With DFT-HSE06, we obtain for Mo5Lu (P4/mmm, No. 123) a volume of 16.8 Å³/atom. Calculations on W2SSe3 (P-1, No. 2) with rVV10 yield a volume of 21.2 Å³/atom. With DFT (LDA), we obtain for BaAgSb (P-6m2) a volume of 29.7 Å³/atom. In experiments on BaAgSb (P63/mmc), the volume is 30.99 Å³/atom (diffraction). Calculations on MgLa2Hg3 (P4/mmm) with PET-OMAD-S (machine-learned potential) yield a volume of 25.3 Å³/atom. With MACE-MPA-0 (machine-learned potential), we obtain for VWZrN2 (Cc, No. 9) a volume of 11.9 Å³/atom. Calculations on AlGa3N3As (Pm, No. 6) with DFT-r2SCAN yield a volume of 13.5 Å³/atom. Calculations on Al2B (P-3m1, No. 164) with DFT (LDA) yield a volume of 12.3 Å³/atom. With DFT-HSE06, we obtain for MoTa3Si2C2 (P3m1, No. 156) a volume of 13.4 Å³/atom. With DFT-PBEsol, we obtain for AlIn2N3 (I-4m2, No. 119) (-0.75% biaxial strain in the (001) plane) a volume of 13.5 Å³/atom. Calculations on Al2PdV (P4/mmm, No. 123) with HISS yield a volume of 14.0 Å³/atom. Calculations on ErBa2PO6 (Fm-3m, No. 225) with DFT-PBEsol yield a volume of 12.6 Å³/atom. Calculations on delafossite CoPdO2 (R-3m, No. 166) (+1.6% biaxial strain in the (10-10) plane) with HSEsol+SOC yield a volume of 10.1 Å³/atom. With rev-vdW-DF2, we obtain for B4P2BiSb (P-4m2, No. 115) a volume of 15.4 Å³/atom. Calculations on ZrS3 (P21/m) (-1.5% uniaxial strain along [010]) with PET-OMat-S+D3(BJ) (machine-learned potential) yield a volume of 20.0 Å³/atom. With DFT-r2SCAN, we obtain for LiAg2Sb (P63/mmc, No. 194) a volume of 20.3 Å³/atom. Calculations on Be4Na4As3P (Imm2, No. 44) with DFT-PBEsol yield a volume of 18.1 Å³/atom. With DFT-HSE06, we obtain for VScO3 (R3c, No. 161) a volume of 10.8 Å³/atom. Calculations on BaTe3 (P-421m) with DFT-PBEsol yield a volume of 32.9 Å³/atom. Calculations on ZnHgBeSe3 (Imm2, No. 44) with PET-OMat-S (machine-learned potential) yield a volume of 23.5 Å³/atom. With DFT-HSE06, we obtain for InScCu2O2Te2 (P4mm) (at 10 GPa) a volume of 15.8 Å³/atom. Calculations on VTaNb (Imma, No. 74) with SevenNet-l3i5 (machine-learned potential) yield a volume of 17.3 Å³/atom. Calculations on Au3Zn2Al (Cmmm) (at 7.5 GPa) with DFT-PBEsol yield a volume of 14.8 Å³/atom. Calculations on AuCd-type IrMo with DFT-r2SCAN yield a volume of 14.7 Å³/atom. As measured, it has a volume of 14.64 Å³/atom (diffraction). Calculations on WVNbTi (F-43m, No. 216) (+0.75% biaxial strain in the (001) plane) with r2SCAN+rVV10 yield a volume of 15.9 Å³/atom.